Simulation summary

LiBe2AlO4 [P3m1]
functional: DFT-r2SCAN
density: 3.22 g/cm³
energy above competing phases: 41 meV/atom
cohesive energy: 5.95 eV/atom

manganese sesquioxide [C2/c]
functional: r²SCAN+U
calculated band gap: 0.10 eV
experiment: Mn2O3 (ζ, perovskite, P-1): band gap = 0.45 eV (direct)

Li6Mg6GaAlP8 [F-43m]
functional: DD-r²SCANH with spin-orbit coupling
calculated band gap: 2.81 eV

TeSeO [P1]
functional: r²SCAN+rVV10
calculated least direct gap: 1.20 eV

ferrous oxide [I41/acd]
functional: r²SCAN+U
volume: 12.1 Å³/atom
experiment: FeO (R-3m): volume = 10.05 Å³/atom (10 K, diffraction)

Sm2Cu3O6 [C2/m]
functional: r²SCAN+U
volume: 12.1 Å³/atom

AgGeSiTe4 [P2/c]
functional: r²SCAN+rVV10
density: 5.41 g/cm³
energy above competing phases: 11 meV/atom

MnIr3 [Pm-3m]
functional: DFT-r2SCAN
largest atomic moment: 3.41 μB
magnetisation: 0.00 T
size of the spin polarisation at Fermi level: 0.00 %
lead of parallel spins over the best other order: -40 meV per magnetic atom

BaAg4O3 [Ibam]
functional: DFT-r2SCAN
calculated band gap: 0.96 eV

(111)-oriented LuTcN3 surface [Pnma]
functional: DFT-r2SCAN
remark: perhaps lowered by a distortion
surface energy: 0.98 J/m2

CaSi2P2O2 [Fdd2]
functional: DFT-r2SCAN
formation energy: -1.76 eV/atom

NaGaSn [F-43m], start: HSE06
functional: G0W0@HSE06 with spin-orbit coupling
margin of the class by G0W0: 0.49 eV
inversion energy by G0W0 (negative if inverted): -0.57 eV
lasting inversion energy by G0W0: -0.49 eV

Ni3GaAs3 [P-1]
functional: r²SCAN+rVV10
volume: 14.7 Å³/atom

Fe2Au5As3 [Pm]
functional: r²SCAN+rVV10
volume: 16.4 Å³/atom

ScNbSe4 [P1]
functional: r²SCAN+rVV10
volume: 24.4 Å³/atom

Ga2RuOS2 [I4/mmm]
functional: r²SCAN+rVV10
volume: 13.7 Å³/atom